Compound & Space group & System & experiment & Method & Remark & Volume per atom [Å3/atom] \\
\hline
TiPt3Ag2 & Cmmm, #65 & - & - & BEEF-vdW & - & 16.5 \\
WSnS4 & Cm, #8 & - & - & r²SCAN+D3(BJ) & - & 20.8 \\
La2Sb2O4I3Br & I4mm & - & - & r²SCAN+D3(BJ) & - & 23.9 \\
Pd5Cu3 & P4/mmm, #123 & - & - & MACE-MPA-0 (machine-learned potential) & - & 14.3 \\
SrRh2SiGe & Fmm2, #42 & Fmm2 ordering & - & r2SCAN meta-GGA & - & 18.5 \\
magnesium metagermanate & P2_1/m, #11 & - & MgGeO3 (C2/c): volume 10.88 Å³/atom (293 K, diffraction) & HSE06+D3 & - & 12.1 \\
Ni4ZnGaN2 & P-6m2, #187 & - & - & PET-OMat-S (machine-learned potential) & - & 10.7 \\
ZnAl2SnN4 & Pm, #6 & - & - & HISS & - & 11.7 \\
KH2PO3S & Cm, #8 & biaxial ε_∥ = +3%, (001) plane & unstrained KH2PO3S (Cm): volume 14.40 Å³/atom (293 K, diffraction) & vdW-DF & - & 15.7 \\
Mg4Bi2N & I4/mmm, #139 & - & - & PET-OMat-S (machine-learned potential) & - & 21.0 \\
PbZn4Se5 & I4/mmm, #139 & - & - & SCAN & - & 21.1 \\
Cd2Hg2SeTe3 & Fmm2, #42 & - & - & DFT (PBEsol) & - & 32.9 \\
Ni7Ge & P-6m2 & - & - & r2SCAN meta-GGA & doubtful & 10.8 \\
MgSnBi2 & I-42d, #122 & at 1.5 GPa & - & mBEEF & - & 36.1 \\
C6H9N3S2 & P21 & at 0.5 GPa & - & r²SCAN+D3(BJ) & - & 10.6 \\
lead disulfide & P2_1/c, #14 & - & - & rVV10 & - & 26.6 \\
Ni2Se & Cmcm, #63 & -1% [001] uniaxial strain & - & rVV10 & - & 16.0 \\
RbCoF3 & P4/mmm & - & - & optB86b-vdW & - & 13.8 \\
hexagonal dilithium peroxide & P6_3/mmc, #194 & - & volume 8.37 Å³/atom (diffraction) & DFT (PBEsol) & - & 8.0 \\
C12H30I4N2 & C2/m, #12 & at 3 GPa & C12H30I4N2 (C2/m) at ambient pressure: volume 11.72 Å³/atom (295 K, diffraction) & WC & - & 9.3 \\
Ti2Sn & P6_3/mmc, #194 & biaxial ε_∥ = -1.2%, (10-10) plane & unstrained Ti2Sn (P63/mmc): volume 17.81 Å³/atom (diffraction) & DFT-LDA & - & 16.9 \\
SnB2ZrO6 & R-3, #148 & - & - & MACE-MPA-0 (machine-learned potential) & - & 12.6 \\
Sc2SbO2 & I4/mmm, #139 & - & - & MACE-MPA-0 (machine-learned potential) & - & 16.8 \\
copper dibromide & I-42d, #122 & - & CuBr2 (C2/m): volume 25.58 Å³/atom (293 K, diffraction) & DFT (PBEsol) & - & 25.2 \\